First-principles data

Compound & Symmetry & System & Functional & Remark & Result & observed \\
\hline
CuPt-ordered Ga2PAs & R3m & - & LDA & - & E_rel (reference: P3m1 ordering, 33% unlike pairs) 0.034 meV per atom & - \\
Ca2TiSnO6 & Pmm2 & - & PBEsol & - & calculated direct band gap 3.237 eV & - \\
W4S7Se & P3m1 & +2.4% biaxial strain in the (0001) plane, other dimensions held & GFN1-xTB (tight binding) & - & ΔE vs. the undeformed cell 14.17 meV per atom; average in-plane stress (tensile positive) 5.225 GPa & - \\
SnWS3Se & P3m1 & - & PET-OMat-S (machine-learned potential) & doubtful: it includes the strain energy of another functional's geometry & ΔH_f -0.29 eV atom⁻¹ & - \\
hexagonal lanthana & P-3m1 & -1.6% biaxial strain in the (0001) plane & r2SCAN & - & strain along the (0001) plane normal 2.014 % & - \\
Ag2FeAlF7 & Imma & - & PBE+U & - & total magnetic moment per atom 0.00 μ_B/atom & - \\
Hf2Ti3N5 & Immm & -1.6% biaxial strain in the (001) plane & r2SCAN & - & mean atomic volume 10.2 Å^3/atom & - \\
CdSnO2 & P4mm & - & LDA & - & ΔH_f -1.06 eV atom⁻¹ & - \\
alpha-silicon nitride & P31c & - & HSE06@PBE & - & calculated band gap E_g 6.13 eV & optical gap 5.6 eV (powder, diffuse reflectance edge) \\
zinc-blende indium(III) phosphide & F-43m & - & GW (G0W0 from PBE) & - & calculated band gap E_g 1.20 eV & band gap 1.35 eV (sphalerite, at Γ) \\
Al4TeSe2S & - & 2D slab & PBE+D3(BJ) & - & effective mass of electrons 0.41 m0 & - \\
InBi & P4/nmm & - & PBE & doubtful & average v_F 6.651 10⁵ m/s & - \\
KGaCuAs2 & P-4m2 & - & PBE & doubtful & mean density of states in a window of roughly ±0.2 eV centred on E_F 0.199 states/eV per atom & - \\
AgH2N & I-4 & at 2 GPa & r2SCAN+rVV10 & - & mean density of states in a window of roughly ±0.4 eV centred on E_F 0.152 states/eV per atom & - \\
PtIrSi & F-43m & on the lattice of PtNiSi & PBEsol & - & ⟨d_NN⟩ 2.405 angstrom; ⟨d⟩ from the Ir site to its 8 NNs 2.405 angstrom & - \\
YNiC2 & Amm2 & -2% biaxial strain in the (001) plane & LDA & - & mean density of states in a window of roughly ±0.2 eV centred on E_F 0.344 states/eV per atom; average v_F 3.366 10⁵ m/s; ΔE vs. the undeformed cell 9.609 meV per atom; average in-plane stress (tensile positive) -6.618 GPa & - \\
YB3O6 & Ibam & +2.4% biaxial strain in the (100) plane, other dimensions held & PET-OMat-S (machine-learned potential) & - & ΔE vs. the undeformed cell 14.20 meV per atom; average in-plane stress (tensile positive) 8.771 GPa & - \\
Bi4AsO4Br & C2/m & - & PBE & - & cell parameter a 12.93 angstrom; b-axis lattice constant 3.931 angstrom; unit cell dimension c 8.140 angstrom; density ρ 8.729 g/cm³; ⟨d_NN⟩ 2.443 angstrom; cell angle beta (conventional cell) 104.0 ° & - \\
Ga2NBr & P-6m2 & - & HSE03 & - & calculated direct band gap 1.218 eV & - \\
PbBr2 (lead(II) bromide) & Cmce & - & LDA & without LO-TO splitting & highest-frequency Γ mode without LO–TO splitting 155 cm⁻¹ & - \\
Li2CuSb & F-43m & -1% biaxial strain in the (001) plane & PET-MAD-S 1.6+D3(BJ) (machine-learned potential) & without LO-TO splitting & highest-frequency Γ mode without LO–TO splitting 373 cm⁻¹ & - \\
ZrSnSSe3 & P3m1 & +2% biaxial strain in the (0001) plane & GW (G0W0 from PBE) & - & calculated band gap E_g 0.99 eV & - \\
HgPbSTe & R3m & - & MS2 & doubtful: it includes the strain energy of another functional's geometry & ΔH_f -0.22 eV atom⁻¹ & - \\
RbMnTe2 & I-4m2 & +3% biaxial strain in the (100) plane & PBEsol & - & mean density of states in a window of roughly ±0.2 eV centred on E_F 0.427 states/eV per atom; average v_F 3.610 10⁵ m/s; spin polarization near the Fermi level 99.68 %; maximum site-projected spin moment 4.024 Bohr magnetons & - \\
β-cristobalite silicon dioxide & Fd-3m & +3.6% uniaxial strain along [001] & Vashishta (force field) & - & mean atomic volume 17.4 Å^3/atom & unstrained SiO2 (Fd-3m): volume 15.04 Å³/atom (diffraction) \\
Ge3Si & P-4m2 & -3% biaxial strain in the (100) plane & PBEsol & without LO-TO splitting & highest-frequency Γ mode without LO–TO splitting 416 cm⁻¹ & - \\
GdRu2 & Fd-3m & +2.4% biaxial strain in the (001) plane & LDA & - & density ρ 11.61 g/cm³; ⟨d_NN⟩ 2.735 angstrom; shortest center-to-vertex distance in the Gd coordination polyhedron 2.994 angstrom; distance from gadolinium to the furthest atom in its first coordination sphere 3.223 angstrom; strain along the (001) plane normal -3.750 % & - \\
AlCl3 (aluminium chloride) & C2/m & - & PBE0 & - & calculated direct band gap 7.407 eV & - \\
Bi2S2Te & I4/mmm & at 2 GPa & PBE & - & mean atomic volume 27.7 Å^3/atom & - \\
CaVAsBr & Pmm2 & - & PET-OMat-S (machine-learned potential) & without LO-TO splitting & highest-frequency Γ mode without LO–TO splitting 237 cm⁻¹ & - \\
PbTi2SnO6 & P4/mmm & - & r2SCAN & - & density ρ 7.082 g/cm³; ⟨d_NN⟩ 2.125 angstrom; cell parameter a 3.930 angstrom; unit cell dimension c 7.859 angstrom; ⟨d⟩ from the Pb site to its 12 NNs 2.787 angstrom & - \\
monoclinic Cr3Te4 & - & spins ferromagnetic & PBEsol & - & ΔH_f -0.10 eV atom⁻¹ & - \\